Simulation summary

## Y2AsBi (space group P4/mmm, tetragonal), cell parameters taken from Y2AsSb
DFT-HSE06 results
density of states N(E) averaged over approximately EF ± 0.2 eV: 0.068 states/eV per atom

## Ba4SrO5 (space group I4/m)
rigid-ion Morse (force field) results
bulk modulus: 60 GPa

## HfZrGe2O8 (space group Cm, monoclinic)
DFT-PBEsol results
electron band mass: 0.53 mₑ

## Fe4Pt (space group I4/m, tetragonal), moments aligned ↑↑↓
DFT-PBEsol results
remark: doubtful
energy relative to the FM-initialized state: 240.2 meV per Fe atom

## Co4AuGa5 (space group P4/mmm, tetragonal)
WC results
density of states N(E) averaged over approximately EF ± 0.2 eV: 0.545 states/eV per atom
spin polarisation near the Fermi level: 15.70 %
maximum local spin moment: 0.401 μ_B

## PbCdSTe (space group I-4m2, tetragonal)
DFT-r2SCAN results
calculated energy band gap: 0.00 eV

## V2PdLi (space group P4/mmm)
PET-OMat-S (machine-learned potential) results
volume per atom: 13.4 Å³/atom

## Ruddlesden-Popper Sr2SnO4 (space group I4/mmm, tetragonal), at a pressure of 3 GPa
MVS results
mh* (harmonic average over directions): 1.388 mₑ

## Cs2RbRuF6 (space group I4/m, tetragonal)
optB88-vdW results
net spin moment: 0.10 μB/atom

## Ca5PdCu4 (space group P4/mmm, tetragonal)
DFT-PBEsol results
single-crystal elastic constant C33: 69.16 GPa
single-crystal elastic constant C44: 25.07 GPa
Poisson's ratio (Voigt–Reuss–Hill average): 0.287
longitudinal acoustic velocity (polycrystalline average): 4.133 km/s
transverse sound velocity vt of the polycrystalline aggregate: 2.259 km/s
elastic Debye temperature θD: 270.8 K

## InZrN2 (space group P4/mmm, tetragonal)
HSE12 results
calculated energy band gap: 0.00 eV

## Mg2Zn3STe4 (space group R3m, rhombohedral)
optPBE-vdW results
remark: doubtful: it includes the strain energy of another functional's geometry
enthalpy of formation: -0.67 eV/atom

## KBe4As3 (space group P4/mmm)
PBEsol+D3 results
volume per atom: 16.6 Å³/atom

## Ru2NiGa2 (space group I4mm, tetragonal)
revTPSS results
density of states N(E) averaged over approximately EF ± 0.2 eV: 1.246 states/eV per atom

## CdHg4Se2Te3 (space group I-4m2, tetragonal)
DFT-r2SCAN results
calculated energy band gap: 0.00 eV

## Sr2ZnO2Cl2 (space group C2/m, monoclinic)
DFT-r2SCAN results
calculated Eg^dir: 4.703 eV

## VZr2Pt2S10 (space group P-3m1, trigonal)
rev-vdW-DF2 results
volume per atom: 19.8 Å³/atom

## ErZrBi (space group P4/nmm, tetragonal)
DFT-PBEsol results
remark: doubtful
density of states N(E) averaged over approximately EF ± 0.2 eV: 3.035 states/eV per atom

## GeSi4C5 (space group P3m1)
GFN1-xTB (tight binding) results
mh* (harmonic average over directions): 0.923 mₑ
VRH shear modulus G: 129.7 GPa
polycrystalline Young's modulus (Hill): 318.9 GPa
single-crystal elastic constant C11: 387.7 GPa
single-crystal elastic constant C12: 116.5 GPa

## Mg3Cd2ZnS6 (space group P-4m2, tetragonal)
BEEF-vdW results
lowest Γ-point phonon frequency excluding acoustic modes (imaginary reported as negative): 41.10 1/cm

## C9H8BrNO2 (space group P-1, triclinic), at a pressure of 6 GPa
HSE06+D3 results
volume per atom: 8.3 Å³/atom
expt.: C9H8BrNO2 (P-1) at ambient pressure: volume = 11.08 Å³/atom (296 K, diffraction)

## Ca2MgCu4Ga3 (space group P-4m2)
PET-OMat-S (machine-learned potential) results
remark: without LO-TO splitting
top zone-centre optical mode: 248 1/cm

## Mg4SSe2Te (space group C222), +1.6% uniaxial strain along [001]
HSE12s results
calculated Eg^dir: 3.305 eV

## WTe2 (space group P-6m2, hexagonal), (0001) in-plane biaxial strain of -0.5%
r2SCAN+rVV10 results
volume per atom: 26.2 Å³/atom

## AlVTa2O8 (space group I-4, tetragonal)
DFT-PBEsol results
remark: doubtful
electron band mass: 2.23 mₑ

## C5FeO5 (space group C2/c, monoclinic), at a pressure of 1 GPa
HSE06+D3 results
length of lattice vector a: 11.41 Å
cell parameter along the b axis: 6.570 Å
c-axis length: 9.021 Å
calculated density: 2.025 g cm⁻³
mean nearest-neighbour distance: 1.202 Å
minimum first-shell distance around C: 1.141 Å
expt.: C5FeO5 (C2/c): a = 11.71, b = 6.8, c = 9.28 Å (X-ray diffraction, on the paper's own axes)

## PtMn (space group P4/mmm, tetragonal)
DFT-PBEsol results
remark: doubtful: the run may have ended in a false, metastable or unconverged electronic or spin state
enthalpy of formation: -0.39 eV/atom

## ZrTaMo2S8 (space group Pmm2, orthorhombic), (010) in-plane biaxial strain of +1%
GFN1-xTB (tight binding) results
remark: doubtful: it relaxed to a cell whose proportions differ from the given one's by over 8%
volume per atom: 18.5 Å³/atom

## Hf2Pd3Au4 (space group C2/m)
PET-MAD-S 1.6 (machine-learned potential) results
remark: without LO-TO splitting
top zone-centre optical mode: 171 1/cm

## HgZnSSe (space group R3m, rhombohedral)
PET-MAD-S 1.6 (machine-learned potential) results
lowest Γ-point phonon frequency excluding acoustic modes (imaginary reported as negative): 34.51 1/cm

## LuBi3Mo4N12 (space group C2)
DFT-PBEsol results
volume per atom: 15.2 Å³/atom

## Ti4Mn3Ru (space group Pmmm, orthorhombic)
MS-PBEl results
volume per atom: 13.6 Å³/atom